Simulation summary

zincblende boron nitride, +2% uniaxial strain along [001]
functional: PBEsol
wavenumber of the lowest-lying optical phonon at the Brillouin zone centre (negative if imaginary): 1021 cm⁻¹
orientationally averaged electronic relative permittivity ε_r,∞: 4.648
mean long-wavelength refractive index: 2.156
double refraction (n_e − n_o): 0.026
measured: unstrained BN (cubic, F-43m): electronic permittivity = 4.5 (300 K), refractive index = 2.12; unstrained BN (hexagonal layered (hBN), P63/mmc): size of the birefringence = 0.9 (single crystal, at 250 nm, optically negative, imaging spectroscopic ellipsometry)

BiAg2AsO6 (space group C2), +2.4% uniaxial strain along [100]
functional: PBEsol
wavenumber of the lowest-lying optical phonon at the Brillouin zone centre (negative if imaginary): 67.20 cm⁻¹

RbKAlF5 (space group Pmmm), +4.5% shear strain between [010] and [100]
functional: PBEsol
wavenumber of the lowest-lying optical phonon at the Brillouin zone centre (negative if imaginary): 70.74 cm⁻¹
orientationally averaged electronic relative permittivity ε_r,∞: 1.911
mean long-wavelength refractive index: 1.383

tantalum tungsten zirconium selenide (Ta2WZrSe8) (space group P3m1)
functional: r2SCAN+rVV10
wavenumber of the lowest-lying optical phonon at the Brillouin zone centre (negative if imaginary): 11.93 cm⁻¹

NiAs-type CuSn, +3% shear strain between [0001] and [11-20]
functional: PET-OMAD-S (machine-learned potential)
wavenumber of the lowest-lying optical phonon at the Brillouin zone centre (negative if imaginary): 109.4 cm⁻¹

zirconium ruthenium boride (ZrRu3B) (space group Pm-3m)
functional: SevenNet-l3i5 (machine-learned potential)
wavenumber of the lowest-lying optical phonon at the Brillouin zone centre (negative if imaginary): 90.60 cm⁻¹

AgCu2Sn2 intermetallic (space group P-6m2)
functional: PBEsol
wavenumber of the lowest-lying optical phonon at the Brillouin zone centre (negative if imaginary): -49.90 cm⁻¹

magnesium iridium copper nitride (Mg2IrCuN2) (space group Pmmm)
functional: MACE-MPA-0 (machine-learned potential)
wavenumber of the lowest-lying optical phonon at the Brillouin zone centre (negative if imaginary): -51.22 cm⁻¹

strontium metasilicate (SrSiO3) (space group R-3)
functional: PBEsol
wavenumber of the lowest-lying optical phonon at the Brillouin zone centre (negative if imaginary): 140.3 cm⁻¹

lead(II) oxide (PbO) (space group I4/m)
functional: PBEsol
wavenumber of the lowest-lying optical phonon at the Brillouin zone centre (negative if imaginary): 25.21 cm⁻¹
lattice thermal conductivity at 300 K, averaged over x, y and z: 2.410 W/(m·K)
c-axis lattice thermal conductivity at 300 K: 5.815 W/(m·K)
average lattice thermal conductivity of the isotopically pure crystal at 300 K: 2.414 W/(m·K)
measured: PbO (phase not stated): thermal conductivity = 2.77 W/(m K) (ceramic, 310.9 K, bulk density 7.98 g/cm3), thermal conductivity = 2.9 W/(m K) (polycrystal, 311 K)

YCoZnAl2 intermetallic (space group I4mm)
functional: PBEsol
wavenumber of the lowest-lying optical phonon at the Brillouin zone centre (negative if imaginary): 108.2 cm⁻¹

Hf4RhIn intermetallic (space group P4/mmm), +1.2% biaxial strain in the (001) plane
functional: PET-OMAD-S (machine-learned potential)
wavenumber of the lowest-lying optical phonon at the Brillouin zone centre (negative if imaginary): 57.27 cm⁻¹

Ga3InPSb3 (space group Pmm2), on the lattice of InAl3PSb3
functional: PBEsol
wavenumber of the lowest-lying optical phonon at the Brillouin zone centre (negative if imaginary): 36.43 cm⁻¹

Ga2B3P5 (space group Imm2)
functional: r2SCAN
wavenumber of the lowest-lying optical phonon at the Brillouin zone centre (negative if imaginary): 97.79 cm⁻¹
lattice thermal conductivity at 300 K, averaged over x, y and z: 51.35 W/(m·K)
average lattice thermal conductivity of the isotopically pure crystal at 300 K: 54.66 W/(m·K)

HfPtCuZn intermetallic (space group F-43m)
functional: PET-OMAD-S (machine-learned potential)
wavenumber of the lowest-lying optical phonon at the Brillouin zone centre (negative if imaginary): 96.30 cm⁻¹

MoRu4Co intermetallic (space group R3), +1.6% biaxial strain in the (0001) plane, other dimensions held
functional: PET-OMat-S (machine-learned potential)
wavenumber of the lowest-lying optical phonon at the Brillouin zone centre (negative if imaginary): 138.3 cm⁻¹